| compound | symmetry | system | theory | remark | result | experiment |
|---|---|---|---|---|---|---|
| GaBAsSb | R3m, rhombohedral | (11-20) face, d_slab = 7.7 Å | DFT-PBEsol | - | electron affinity 4.35 eV | - |
| BiSbTe3 | - | substitutional Si on the Sb site in a sheet, with 25% silicon and +0.8% equibiaxial strain in the sheet plane | hybrid DFT (HSE06) | - | calculated widest gap near the Fermi level 0.448 eV; calculated gap between filled and empty levels 0.000 eV | - |
| MgSn2GeO4 | Pm, monoclinic | 2D slab, 2-layer-thick film | DFT (LDA) | doubtful | ionization potential 4.45 eV | - |
| InAlPAs | R3m | (11-20) surface, 4.1 Å film | HSE06@PBE | - | electron affinity 3.38 eV | - |
| In4Ga2Se5S | Cm, monoclinic | - | PBE+D3(BJ) | - | volume 27.0 Å³/atom | - |
| face-centered cubic Ag | - | (001) face, d_slab = 12.4 Å | RPBE+D3 | - | work function 4.02 eV | work function = 4.64 eV (fcc, single crystal, (001) face) |
| Zn2STe | R3m, rhombohedral | (11-20) face, d_slab = 6.1 Å | DFT-PBEsol | - | surface energy 0.33 J/m2 | - |
| ZrTiNbN3 | I4mm | neutral N vacancy (next to 4 Nb, 1 Ti and 1 Zr), under -1% of biaxial strain in the (001) plane, 30-atom cell | DFT-PBE | - | density of states within about 0.4 eV of the Fermi level 0.397 states/eV per atom | - |
| HgZnSSe | P3m1 | - | DFT-PBEsol | - | lattice constant a 4.038 Å; lattice constant c 13.47 Å | - |
| NaCl-type BaSe | - | (110) face, d_slab = 6.9 Å | DFT-PBEsol | - | calculated smallest direct gap 1.063 eV | bulk BaSe (NaCl structure, Fm-3m): smallest direct gap = 3.66 eV (2 K, at X) |
| cubic ZnS | - | (110) face, d_slab = 3.8 Å | DFT-PBEsol | - | ionization potential 6.08 eV | ionisation energy = 7.5 eV ((110) face, photoemission) |
| Pb5Sn2S4Se3 | C2, monoclinic | substitutional As on the S site (site 1 of 4), on 1 of 8 sublattice sites | rev-vdW-DF2 | - | substitution energy 1.57 eV | - |